DFT results

| Formula | Symmetry | System | Theory | Remark | Result | measured |
|---|---|---|---|---|---|---|
| InGa5N6 (indium gallium nitride) | No. 8 | (001)-plane biaxial strain: +1% | GFN1-xTB (tight binding) | - | elastic strain energy 1.363 meV per atom; mean in-plane stress (negative in compression) 1.574 GPa | - |
| Ti2S3Se | - | sheet | r2SCAN | - | mean nearest-neighbour distance 2.438 angstrom; thickness between the outermost atoms 2.965 angstrom; lattice constant a 3.455 angstrom; b-axis length 5.989 angstrom; average nearest-neighbor distance at the 6-coordinate Ti site 2.457 angstrom | - |
| Fe-Pt-Ni compound Fe2PtNi | No. 65 | (010)-plane biaxial strain: -3% | PBEsol | - | V/N 11.8 A^3/atom | - |
| NiAs-type CrTe | P63/mmc | - | SCAN | - | computed Eg 0.00 eV | band gap 0 eV (B8_1 (NiAs type), metallic, no gap) |
| Sn4PtSe10 (tin platinum selenide) | No. 164 | +2% uniaxial strain parallel to [11-20] | vdW-DF-cx | - | mean density of states in a window of roughly ±0.4 eV centred on EF 0.114 states/eV per atom | - |
| FeTe2 | P63/mmc | - | SCAN | doubtful: it includes the strain energy of another functional's geometry | formation energy from the elements -0.02 eV atom⁻¹ | FeTe2 (Pnnm): formation enthalpy -17.2 kcal/mol (298 K) |
| Pt-Au-Ag compound Pt2AuAg | No. 10 | (001)-plane biaxial strain: +1.5% | EAM (force field) | - | elastic strain energy 5.364 meV per atom; mean in-plane stress (negative in compression) 3.535 GPa | - |
| AlB2-type tungsten diboride | - | - | PET-OMAD-S (machine-learned potential) | - | lowest zone-centre optic mode frequency (negative when imaginary) 246.0 cm-1 | - |
| Nb2CN | No. 164 | ε_biax = +2% in the (0001) plane, all other strains zero | PET-OMat-S (machine-learned potential) | - | elastic strain energy 18.19 meV per atom; mean in-plane stress (negative in compression) 12.37 GPa | - |
| PbSi7C8 | P3m1 | - | PBEsol | - | V/N 11.2 A^3/atom | - |
| BaCaTi2O6 | Fm-3m | -1.5% biaxial strain in the (111) plane | PBE0 | - | computed smallest valence-to-conduction band gap at the same k-point 3.985 eV | - |
| LaFeSi (lanthanum iron silicide) | No. 129 | -3% uniaxial strain parallel to [001] | SevenNet-0 (machine-learned potential) | without LO-TO splitting | highest-frequency Γ mode without LO–TO splitting 383 cm-1 | - |
| YLuO3 (yttrium lutetium oxide) | No. 164 | - | PBE | - | computed Eg 4.26 eV | - |
| Cd5SSe3Te | No. 44 | - | PBE | - | formation energy from the elements -0.59 eV atom⁻¹ | - |
| wurtzite gallium(III) nitride | - | - | PET-OMAD-S (machine-learned potential) | - | formation energy from the elements -0.61 eV atom⁻¹ | formation enthalpy -130 kJ/mol (a quantity whose measured values have been debated) |
| Tb-Gd-Os-Sn compound TbGdOs2Sn4 | No. 71 | - | PBE+U | - | formation energy from the elements -0.26 eV atom⁻¹ | - |